DFT results

| Formula | Symmetry | Case | Functional | Remark | Result | measured |
|---|---|---|---|---|---|---|
| monoclinic Li7Cu | C2/m | - | HSEsol | doubtful: it includes the strain energy of another functional's geometry | energy relative to the Cmmm structure -4.30 meV/atom | - |
| monoclinic MoAs2 | C2/m | under biaxial strain of -2% in the (010) plane | r2SCAN | - | volume 16.6 Å³ per atom | unstrained MoAs2 (C2): volume 16.77 Å³/atom (diffraction) |
| monoclinic In4SbTe3S | Cm | - | GAM | - | theoretical band gap 0.00 eV | - |
| tetragonal SiSe2 | I4/mcm | - | HSE06+D3 | doubtful: two programs disagree under rev-vdW-DF2 | lattice constant a 8.173 Å | - |